DFT-r2SCAN run on Cs3LaBr6 (Fm-3m, No. 225), fixed Cs3YBr6 cell (remark: doubtful) finished: hole mass (harmonic mean over directions) = 2.405 m_e
DFT (LDA) run on PbSi7C8 (P3m1, No. 156), under an applied pressure of 16 GPa finished: volume = 10.3 Å³ per atom
PET-MAD-S 1.6 (machine-learned potential) run on La3NbO7 (Cmcm, No. 63), -1.2% uniaxial strain parallel to [100] finished: volume = 14.8 Å³ per atom [lab value: unstrained La3NbO7 (Cmcm): volume 15.01 Å³/atom (diffraction)]
DFT-PBEsol run on LaY2 (P-6m2), -1.2% uniaxial strain along [11-20] finished: density of states within about 0.2 eV of the Fermi level = 1.820 states/eV per atom, energy relative to the unstrained cell = 0.814 meV/atom, uniaxial stress, positive in tension = -0.606 GPa
PET-MAD-S 1.6 (machine-learned potential) run on Hf2Te3S3, sheet, +2% biaxial strain in its plane finished: energy relative to the unstrained cell = 3.747 meV/atom, mean in-plane stress, positive in tension = 1.006 N/m
DFT-PBE run on NiCl2, sheet, +1.2% biaxial strain in its plane finished: lowest optical phonon at the zone centre (negative if imaginary) = 160.6 cm⁻¹
DFT-PBEsol run on ordered Sc0.75Al0.25N (Pmmm, No. 47), ε_biax = +0.75% in the (100) plane finished: energy relative to the unstrained cell = 1.715 meV/atom, mean in-plane stress, positive in tension = 3.700 GPa
DFT-PBEsol run on Mn6GaAl (Cmmm), +0.8% biaxial strain in the (001) plane finished: lattice constant a = 5.314 Å, lattice constant b = 6.930 Å, lattice constant c = 5.248 Å, density = 7.327 g/cm³, mean distance to the nearest neighbour = 2.547 Å, shortest distance from Ga to its first shell of neighbours = 2.546 Å
DFT-PBE run on Rh2Co4Ni (Imm2), -0.8% biaxial strain in the (100) plane finished: net moment = 1.13 μB per atom
optB86b-vdW run on Ag3As (Pmm2, No. 25), ε_biax = -1% in the (001) plane finished: volume = 17.6 Å³ per atom
DFT-PBE run on Sn3Ge4Si3 (R3m), +1.8% shear strain between [1-100] and [0001] finished: energy relative to the unstrained cell = 0.906 meV/atom, shear stress = 0.604 GPa
WC run on Ga2PSb (P4/mmm) finished: density of states within about 0.2 eV of the Fermi level = 0.533 states/eV per atom, mean Fermi velocity = 8.150 10⁵ m/s
DFT-PBEsol run on LiW2O4 (Fd-3m) finished: volume = 10.2 Å³ per atom
PBE0@PBE run on ordered KCl0.5Br0.5 (R-3m, No. 166), ε_biax = -3% in the (0001) plane finished: theoretical band gap = 6.59 eV
MACE-MPA-0 (machine-learned potential) run on IrPt2Ni2Si4 (P3m1) finished: lowest optical phonon at the zone centre (negative if imaginary) = 29.03 cm⁻¹
DFT-PBE run on ordered HgSe0.5Te0.5 (R-3m, No. 166) finished: volume = 26.4 Å³ per atom
DFT-PBE run on Cu2ScAlO4 (P2/m) finished: volume = 11.7 Å³ per atom
PW91 run on Ta2F (C2/m, No. 12) finished: volume = 16.3 Å³ per atom
HSE03 run on Sc2MgCdAl2O8 (Pm, No. 6) finished: theoretical smallest direct gap = 4.508 eV
DFT-PBEsol run on HfRuMoN3 (I4mm, No. 107), under an applied pressure of 4 GPa finished: volume = 10.5 Å³ per atom
DFT-PBEsol run on Ti3PtSi4 (Pm, No. 6) finished: lattice constant a = 4.924 Å, lattice constant b = 3.715 Å, lattice constant c = 6.332 Å, density = 6.468 g/cm³, mean distance to the nearest neighbour = 2.463 Å, β of the conventional cell = 91.64 °
DFT-PBE run on InSb5Al2N8 (I-4m2, No. 119), fixed InGa5Al2N8 cell finished: density of states within about 0.4 eV of the Fermi level = 0.273 states/eV per atom
HSE06@PBE run on Mg3CTe (Pm-3m, No. 221), ε_biax = +1.2% in the (001) plane finished: theoretical band gap = 1.36 eV
DFT-PBE run on InBNP (P3m1, No. 156) finished: density = 5.016 g/cm³, mean distance to the nearest neighbour = 1.828 Å, lattice constant a = 3.375 Å, lattice constant c = 5.726 Å, mean distance from the In site to its 3 nearest neighbours = 2.159 Å
DFT-PBEsol run on Bi2OSCl2 (P-4m2, No. 115) finished: volume = 21.4 Å³ per atom
PBE+D3(BJ) run on InVSe4 (Pmn2_1, No. 31), ε_biax = -0.8% in the (001) plane finished: energy relative to the unstrained cell = 1.047 meV/atom, mean in-plane stress, positive in tension = -0.841 GPa
DFT-PBEsol run on ordered Sn0.25Si0.75C (P-43m, No. 215), ε_biax = -0.5% in the (111) plane finished: volume = 11.5 Å³ per atom
DFT-PBEsol run on BiScAl2O6 (I-42m, No. 121), under an applied pressure of 2 GPa finished: volume = 10.0 Å³ per atom
HSE06@PBE run on AlBNP (P3m1, No. 156), ε_biax = -1% in the (0001) plane finished: theoretical band gap = 1.87 eV
rev-vdW-DF2 run on Zn3GeO4 (R3m, No. 160) finished: theoretical band gap = 0.24 eV
PBE+D3(BJ) run on ordered GeS0.25Se1.75 (C2, No. 5), ε_biax = +1% in the (010) plane (remark: doubtful: it relaxed to a cell whose proportions differ from the given one's by over 8%) finished: mean electron mass = 0.50 electron masses
AM05 run on C, 2D sheet, ΔL/L_0 = +4% along the in-plane direction orthogonal to a shortest lattice vector, other dimensions clamped (remark: doubtful; without LO-TO splitting) finished: top optical phonon = 1513 cm⁻¹